First-principles data

Calculations on intermetallic TiRh$_5$Ga$_4$(110) surface in P4/mmm, tetragonal (6.2 Å thick film) with HSE12s yield a computed band gap of 0.00 eV. Calculations on S$_3$SeSnTi in Cm, monoclinic with HISS (remark: doubtful) yield a computed band gap of 0.75 eV. With hybrid DFT (HSE06), we obtain for intermetallic MgV$_2$Ir$_3$ in P4/mmm, tetragonal a computed band gap of 0.00 eV. Calculations on ZrFeRhGa in F-43m with DFT (r2SCAN) yield a computed band gap of 0.00 eV. With hybrid DFT (HSE06), we obtain for intermetallic Mg$_4$Co in C2/c, monoclinic a computed band gap of 0.00 eV. With DFT (r2SCAN), we obtain for CuCdGaS$_3$ (copper cadmium gallium sulfide) in Cm, monoclinic a computed band gap of 0.57 eV. Calculations on NbCl4 in C2/m with PBE0-1/3 yield a computed band gap of 3.40 eV. With DFT (LDA), we obtain for AsO$_6$PbV in P312, trigonal a computed band gap of 0.41 eV. Calculations on a two-dimensional crystal of PtSe$_2$ (platinum selenide) in R$\bar{3}$m, rhombohedral (3 ML) with DFT (r2SCAN) yield a computed band gap of 0.59 eV. In experiments on PtSe2 (P-3m1), the band gap is 1.1 eV (film, 2 layers, 77 K, scanning tunnelling spectroscopy). With DFT (PBEsol), we obtain for a (010)-oriented surface of TiVO$_4$ (titanium vanadium oxide) in Imm2, orthorhombic (3.8 Å thick film) a computed band gap of 0.00 eV. With r2SCAN+rVV10, we obtain for the (010) surface of MgMnF4 in C2/c (10.8 Å film) a computed band gap of 3.36 eV. Calculations on the (001) surface of RuAsSe in P21/c (8.5 Å film) with hybrid DFT (HSE06) yield a computed band gap of 0.00 eV. Calculations on a (11$\bar{2}$0)-oriented surface of AuIn$_2$Sn$_2$Sb (gold indium tin antimonide) in R$\bar{3}$m, rhombohedral (10.7 Å thick film) with TM yield a computed band gap of 0.00 eV. With r2SCAN+rVV10, we obtain for intermetallic Ni$_2$Pd$_4$AgBi in P4/mmm, tetragonal a computed band gap of 0.00 eV. With hybrid DFT (HSE06), we obtain for Al$_3$Ga$_2$InN$_{12}$Sc$_6$ in P$\bar{1}$, triclinic a computed band gap of 2.43 eV. With MS0, we obtain for intermetallic Cs$_2$Rb$_2$HgBi$_2$(11$\bar{2}$0) surface in R$\bar{3}$m, rhombohedral (15.9 Å thick film) a computed band gap of 0.51 eV. With hybrid DFT (HSE06), we obtain for a film with its surfaces parallel to the (110) planes of intermetallic RhPdZnGa (~8 Å thick, outermost Ga replaced by Cd) a computed band gap of 0.00 eV. With DFT (r2SCAN), we obtain for CuEuOSe(100) surface in P4/nmm, tetragonal (5.9 Å thick film) a computed band gap of 0.00 eV. Calculations on intermetallic Fe$_4$Pt in I4/m, tetragonal with DFT (PBEsol) yield a computed band gap of 0.00 eV. Calculations on I$_4$O$_3$W$_2$ in C2/m, monoclinic with DFT (LDA) yield a computed band gap of 0.00 eV. With optPBE-vdW, we obtain for the (110) surface of TiMnFePt in F-43m (4.2 Å film) (remark: doubtful) a computed band gap of 0.00 eV. Calculations on the (101) surface of MoCr4 in I4/m (10.6 Å film) with BEEF-vdW yield a computed band gap of 0.00 eV. Calculations on intermetallic La$_2$PdAl$_6$ in P$\bar{3}$m1, trigonal with DFT (r2SCAN) yield a computed band gap of 0.00 eV. Calculations on intermetallic Ba$_2$SnBi$_2$(100) surface in Cmc2$_1$, orthorhombic (7.0 Å thick film) with HISS yield a computed band gap of 0.36 eV.